revTPSS run on Hf2 S6 Ti1 (P-3m1), (0001) plane strained biaxially by +2% finished: calculated bandgap energy = 0.58 eV
PBEsol run on KNaAl2Si2 (P4mm) finished: volume = 22.9 A^3/atom
r2SCAN+D3(BJ)-ATM run on Au1 Cs5 I4 (I4/mmm) finished: hole eff. mass (directional harmonic avg.) = 1.433 mₑ
PBEsol+D3(BJ) run on Mg2 S1 Te3 Zn2 (Pmm2) finished: volume = 27.7 A^3/atom
r2SCAN run on HfRuIrAl (F-43m), +2% uniaxial strain along [111], other dimensions held (remark: without LO-TO splitting) finished: highest phonon wavenumber at q = 0 (without LO–TO splitting) = 281 cm⁻¹
AM05+SOC run on Ag1 Cu1 Ni2 O4 (P-6m2) finished: net spin moment = 0.19 Bohr magnetons per atom
vdW-DF2 run on Be2 Hg2 S1 Te3 (Pmm2), (001) plane strained biaxially by -1% finished: volume = 28.7 A^3/atom
MACE-MPA-0 (machine-learned potential) run on Cu3 Ga1 S4 (I-42m) finished: lowest Γ-point phonon frequency excluding acoustic modes (imaginary reported as negative) = 89.18 cm⁻¹
DSH+SOC run on Al2 In3 P4 Sb1 (Imm2), fixed In3Al2P4As cell finished: calculated smallest direct gap = 1.391 eV
DD-RSH-CAM run on Ca4 Li2 N1 P1 Se2 (I4/mmm) finished: calculated bandgap energy = 2.39 eV
evGW0@r2SCAN run on vacancy-ordered double perovskite rubidium hexachlorostannate finished: calculated bandgap energy = 5.77 eV [measured: optical gap = 4.42 eV (powder, diffuse reflectance)]
r2SCAN+D3(BJ) run on Hf1 K2 O6 Te1 (Fm-3m) finished: E_form = -2.35 eV/atom